compound	space group	system	theory	remark	result	lab value
CaSn2Te3	P-3m1, #164	-	rSCAN	-	median energy of the optical transitions 2.707 eV	-
Nb3In	P4/mmm	-	DFT-r2SCAN	-	elastic constant C33 193.0 GPa; elastic constant C44 66.37 GPa; Poisson's ratio (Hill average) 0.321; longitudinal speed of sound in a polycrystal 5.157 km/s; transverse speed of sound in a polycrystal 2.646 km/s; elastic Debye temperature 331.5 K	-
Ba3Y2MoO9	P-3m1, #164	-	GW (G0W0 from r2SCAN)	-	calculated band gap 3.62 eV	-
GeAsS3	C2/m, #12	-	rev-vdW-DF2	-	formation energy -0.29 eV/atom	-
Ba2ZnO3	Immm	+2% uniaxial strain along [100]	PBEsol+D3(BJ)	-	mean electron effective mass 0.56 m_e	-
Cu3P2O8	P-1	-	PBEsol+SOC	not the ground state	density of states within about 0.4 eV of the Fermi level 0.334 states/eV per atom; largest spin moment on one atom 0.538 μB; largest orbital moment on one atom, in size 0.037 μB	ordered moment 0.68 μB (for Cu)
LiHfNO	Pmmn, #59	-	PBE0-1/3	-	calculated band gap 4.56 eV	-
BaRh2P2	I4/mmm, #139	-	DFT-PBEsol	-	density of states within about 0.2 eV of the Fermi level 0.631 states/eV per atom	-
CrNi6Ge	P4/mmm	-	DFT-r2SCAN	-	density of states within about 0.2 eV of the Fermi level 0.932 states/eV per atom; spin polarisation near the Fermi level 23.75 %; largest spin moment on one atom 2.236 μB	-
KAlSeTe	Cc, #9	-	DFT-HSE06	-	energy relative to the I212121 order -12.63 meV/atom	-
BaNiPb2	Cmcm	-0.5% uniaxial strain along [100]	DFT-PBEsol	-	volume 27.3 Å³/atom	-
C8H8N2O2	C2/c, #15	1.5 GPa	r2SCAN+D3(BJ)	-	calculated band gap 2.56 eV	-
Hf3Zr3CoBi2	P-62m, #189	(0001) in-plane biaxial strain of +1%	DFT-r2SCAN	-	volume 21.8 Å³/atom	-
NbP2	P6/mmm	-	DFT-r2SCAN	-	volume 14.8 Å³/atom	-
Ta4Mo3Ir	Pmmm, #47	-	DFT-HSE06	-	density of states within about 0.2 eV of the Fermi level 0.431 states/eV per atom; shear modulus (Hill average) 106.7 GPa; Young's modulus (Hill average) 281.8 GPa; Poisson's ratio (Hill average) 0.320; longitudinal speed of sound in a polycrystal 5.143 km/s; transverse speed of sound in a polycrystal 2.645 km/s	-
WTe2	P-6m2	-	HSE03	-	calculated smallest direct gap 1.247 eV	-